{"formula": "MnFeCo3Ni3", "sg": "C2/m", "xc": "PBEsol+DMFT", "theoretical E_g [eV]": 0.0}
{"formula": "YMnCoGe₂", "sg": "I4̄m2, No. 119", "xc": "GAM", "theoretical E_g [eV]": 0.0}
{"formula": "SnGe", "sg": "P6₃mc, No. 186", "xc": "SCAN", "theoretical E_g [eV]": 0.0}
{"formula": "Pb₃CdSe₄", "sg": "Amm2, No. 38", "case": "lattice fixed to that of Pb₃CdS₄", "xc": "r²SCAN+rVV10", "theoretical E_g [eV]": 0.2}
{"formula": "NaLiZnS₂", "sg": "P3m1, No. 156", "case": "(0001) plane strained biaxially by +0.75%", "measured": "unstrained NaLiZnS2 (alloy, P-3m1): band gap = 3.41 eV (UV-Vis transmission)", "xc": "HSE12", "theoretical E_g [eV]": 3.3}
{"formula": "rock salt YN", "measured": "band gap = 1.5 eV", "xc": "PBEsol", "remark": "doubtful: the gap is so narrow that the bands may be crossed or inverted", "theoretical E_g [eV]": 0.1}
{"formula": "RbLaSe₂", "sg": "R3̄m, No. 166", "xc": "evGW@r²SCAN", "theoretical E_g [eV]": 3.9}
{"formula": "CrF6", "sg": "R-3", "case": "+0.75% biaxial strain in the (11-20) plane", "xc": "r²SCAN+rVV10", "theoretical E_g [eV]": 1.9}